Computed values

DFT-r2SCAN gives N substituting for C in ScZrSnC [P-6m2] (1 in 8) a density of states within about 0.4 eV of the Fermi level of 0.329 states/eV per atom.
HLE17 predicts that a neutral Br vacancy (site 2 of 3) in Na3VBr6 [C2] (30-atom cell) has a net spin moment of the cell of 7 μB and a largest spin moment on one atom of 2.545 μB.
B1WC predicts that CoK₅PoO₂ [P4/mmm] has a calculated gap between filled and empty levels of 1.881 eV and a largest spin moment on one atom of 1.834 μB.
DFT (LDA) predicts that the neutral point defect Sb_Ni in NiCaSb₂ [P4/nmm] (32-atom supercell) has a density of states within about 0.4 eV of the Fermi level of 0.526 states/eV per atom.
DFT-HSE06 gives a slab model of the (11-20) surface of MoScC₂ (thickness ≈ 8 Å, indices referred to the ordered cell, Hf substituted for the outermost Sc) a calculated band gap of 0.00 eV.
evGW0@r2SCAN gives Mn₂KRbCl₆ [Cmmm] a calculated band gap of 4.68 eV.
DFT-HSE06 predicts that the neutral point defect V_Sb (next to 4 In) in GaIn₅As₃Sb₃ [Cm] (pure-element reservoirs, 36-atom supercell) (remark: doubtful: it includes the strain energy of another functional's geometry) has a defect formation energy of 2.50 eV.
As measured, Pd (Fm-3m) has a volume of 14.75 Å³/atom (diffraction). CHGNet 0.3.0 (machine-learned potential) gives Pd a volume of 15.4 Å³ per atom.
DFT-PBEsol gives the (110) surface of chalcopyrite CuBSe2 [I-42d] (3.7 Å film) a surface energy of 0.29 J/m².
r2SCAN+rVV10 predicts that the neutral point defect V_O (site 2 of 14) in α-Y₂Si₂O₇ [P-1] (pure-element reservoirs, 44-atom supercell) (remark: doubtful: it includes the strain energy of another functional's geometry) has a defect formation energy of 6.07 eV.
LAK predicts that the (001) surface of BaTeO₄ [P2₁/c] (film 6.8 angstroms in thickness) has an ionization potential of 5.62 eV.
DFT-PBEsol gives Cd₄SSe₃ [Pmn2₁] a calculated widest gap near the Fermi level of 0.661 eV and a calculated gap between filled and empty levels of 0.661 eV.
DFT-HSE06 predicts that the neutral point defect V_Pt in PtRu₂Nb [P4/mmm] (pure-element reservoirs, 32-atom supercell) (remark: doubtful: it includes the strain energy of another functional's geometry) has a defect formation energy of 4.64 eV.
DFT-PBEsol predicts that N substituting for O in a sheet of OsTlOCl4 (1 in 4) has a work function of 6.32 eV.
DFT-HSE06 predicts that the (001) surface of wolframite-type TaGaO₄ (film 7.4 angstroms in thickness) has a calculated smallest direct gap of 4.651 eV.
DFT-HSE06 gives the (010) surface of CaWO4 [P2/c] (17.3 Å film) a mean distance to the nearest neighbour of 1.888 Å, a distance between the film's outermost nuclei of 16.09 Å and a shortest distance between two atoms of 1.753 Å.
PET-OMAD-S (machine-learned potential) gives Ti3ZnN [P63/mmc] (remark: without LO-TO splitting) a top optical phonon of 832 cm⁻¹.
DFT-r2SCAN gives the (110) surface of MoAs2 [C2/m] (6.1 Å film) a density of states within about 0.2 eV of the Fermi level of 0.679 states/eV per atom.
DFT-HSE06 predicts that a neutral Te vacancy (site 6 of 7) in Ge2Sb4SeTe7 [Pm] (28-atom cell) has a calculated gap between filled and empty levels of 0.085 eV.
DFT-r2SCAN predicts that Al₄Co₂Ir [Cmmm] has a density of states within about 0.4 eV of the Fermi level of 0.423 states/eV per atom, a shear modulus (Hill average) of 99.96 GPa, a Young's modulus (Hill average) of 252.2 GPa, a Poisson's ratio (Hill average) of 0.262, a longitudinal speed of sound in a polycrystal of 6.485 km/s and a transverse speed of sound in a polycrystal of 3.685 km/s.
DFT-r2SCAN gives the (11-20) surface of KLiPdCl6 [P312] (6.3 Å film) a mean distance to the nearest neighbour of 2.382 Å, a distance between the film's outermost nuclei of 6.439 Å and a shortest distance between two atoms of 2.173 Å.
r2SCAN+D3(BJ)-ATM predicts that hexagonal InYO₃ [P6₃cm] (remark: doubtful: it includes the strain energy of another functional's geometry) has an energy of formation of -2.90 eV per atom.
DFT-r2SCAN predicts that the (110) surface of NaGaO2 [I-42d] (5.5 Å film) has an ionization potential of 5.77 eV.
DFT-HSE06 predicts that the (11-20) surface of Al₃GaAs₃Sb [P3m1] (film 4.1 angstroms in thickness) has an electron affinity of 3.52 eV.